rev-vdW-DF2 gives Cl replacing As in cubic AlAs (1-in-27 replacement) (remark: doubtful) a substitution energy E_sub of 1.70 eV.

SevenNet-0 (machine-learned potential) predicts that orthorhombic Ag3CuSc4O8 (Imm2, no. 44) has a formation energy of -2.34 eV per atom.

DFT-r2SCAN predicts that CsCl-type CaHg (Pm-3m) has an electronic DOS in a window of about ±0.4 eV centered on the Fermi energy of 0.558 states/eV per atom.

WC gives tetragonal SnAl4SiSe2 (I-4, no. 82) a compression modulus of 56 GPa.

DFT-r2SCAN gives TiMoCoAl (F-43m) an electronic DOS in a window of about ±0.4 eV centered on the Fermi energy of 0.588 states/eV per atom, a spin polarization around the Fermi energy of 10.71 % and a largest local magnetic moment (spin contribution) of 1.839 Bohr magnetons.

DFT-HSE06 gives the (1 1 0) face of tetragonal Ag5HfMg4 (P4/mmm, no. 123) (9.0 Å thick film) a calculated energy gap of 0.00 eV.

DFT-HSE06 gives the (100) surface of Mg2Cd3Te5 (C2) (15.3 Å film) a calculated lowest direct band-gap energy E_dir of 1.787 eV. Experimentally, Cd0.6Mg0.4Te (alloy, F-43m) has a band gap of 2.35 eV (film, 5 K).

MACE-MPA-0+D3(BJ) (machine-learned potential) gives monoclinic AlSc2Ag3O6 (C2/m, no. 12) a v_t (polycrystal) of 3.085 km/s and a Debye temperature Θ_D from the average sound velocity of 439.0 K.

DFT-r2SCAN gives tetragonal Al5Cr4 (I4/mmm, no. 139) a magnetic moment of 1.29 Bohr magnetons per atom.

DFT-PBEsol predicts that the (100) surface of Mn2CrGeN (I4/mcm) (7.8 Å film) (remark: doubtful) has a WF of 3.76 eV.

HISS gives Zn substituting for Al in BaCaCuAl (R3m) (1 in 7) an electronic DOS in a window of about ±0.4 eV centered on the Fermi energy of 0.731 states/eV per atom.

WC predicts that Cr replacing Mo (next to 2 Mo, 4 Nb and 2 Ti) in tetragonal Mo5Nb2Ti (I4/mmm, no. 139) (with 20% chromium) has an electronic DOS in a window of about ±0.4 eV centered on the Fermi energy of 0.886 states/eV per atom.

DFT-PBEsol gives Zn replacing Cu (next to 8 Cu) in beta1-AlCu3 (1-in-24 replacement) (remark: doubtful: the k-mesh, or the interpolation on it, may be too coarse) an electronic DOS in a window of about ±0.4 eV centered on the Fermi energy of 0.273 states/eV per atom.

r2SCAN+SOC gives the (1 0 0) face of tetragonal AlAg2 (P4/nmm, no. 129) (5.7 Å thick film) a WF of 4.43 eV.

DFT-r2SCAN predicts that ThBi (Imma) has an electronic DOS in a window of about ±0.4 eV centered on the Fermi energy of 0.927 states/eV per atom.

MEAM (force field) gives rhombohedral Co3Fe3Mn (R3m, no. 160) a C44 of 46.39 GPa, an isotropic Poisson ratio (VRH) of 0.353, a longitudinal wave velocity of the polycrystalline aggregate of 5.629 km/s, a v_t (polycrystal) of 2.680 km/s and a Debye temperature Θ_D from the average sound velocity of 397.0 K.

DFT-PBEsol gives ZnScAlSnN4 (Pm) a CBM effective mass of 0.18 m0.

DFT-PBEsol predicts that Mn4FeNi3Ge4 (Imm2) has an atomic volume of 11.9 Å3/atom.

DFT-HSE06 gives a neutral Ag vacancy (site 1 of 4) in Au4Ag7Sb (C2/m) (36-atom cell) an electronic DOS in a window of about ±0.4 eV centered on the Fermi energy of 0.223 states/eV per atom.

HISS gives Cd5S2Se2Te (Cm) a CBM effective mass of 0.14 m0.

HISS predicts that Ta replacing Nb in trigonal V2WNbS8 (P3m1, no. 156) (1-in-4 replacement) has a total spin magnetic moment of the cell of 12.05 Bohr magnetons and a largest local magnetic moment (spin contribution) of 1.164 Bohr magnetons.

DFT-PBEsol predicts that the (1 0 0) face of alpha-cristobalite GeO2 (7.5 Å thick film) has an ionization energy of 7.56 eV.

DFT-r2SCAN predicts that tetragonal RhFeTa4 (P4/mcc, no. 124) has a formation energy of -0.16 eV per atom.

DFT-r2SCAN gives a thin (110)-oriented layer of MoV2Ti (≈9 Å thick, Ti → Zr substitution at the outermost Ti sites) an electronic DOS in a window of about ±0.2 eV centered on the Fermi energy of 1.412 states/eV per atom.

N12 gives the (110) surface of ZrIrGa2 (Cmcm) (7.7 Å film) a WF of 3.18 eV.

DFT-HSE06 gives hexagonal AuAgCs6O2 (P-6m2, no. 187) an excess enthalpy over a mechanical mixture of P63/mmc Cs3AuO and P63/mmc Cs3AgO of 1.238 meV atom⁻¹.

DFT-PBEsol gives the (0 1 0) face of monoclinic InZnGeAs3 (Cm, no. 8) (4.1 Å thick film) an ionization energy of 5.08 eV.

r2SCAN+rVV10 predicts that rhombohedral ZrTl2Br6 (R-3, no. 148) has a direction-averaged hole mass m_h (harmonic mean) of 1.436 m0.

DFT-HSE06 gives the (0 1 0) face of monoclinic TlCs2Sb (P21/m, no. 11) (4.7 Å thick film) a calculated lowest direct band-gap energy E_dir of 1.740 eV.

DFT-PBEsol predicts that W substituting for Ge in diamond-cubic Ge (Fd-3m) (1 in 54) (remark: doubtful: a missing or small moment may come from starting with too little spin, or none) has an electronic DOS in a window of about ±0.4 eV centered on the Fermi energy of 0.160 states/eV per atom.

HSE06+D3 gives a sheet of As2O3 (C2) (3 layers) an electron affinity of 1.75 eV.

DFT-PBEsol predicts that In replacing Y in tetragonal YB4 (P4/mbm, no. 127) (1-in-8 replacement) has a substitution energy E_sub of 5.44 eV.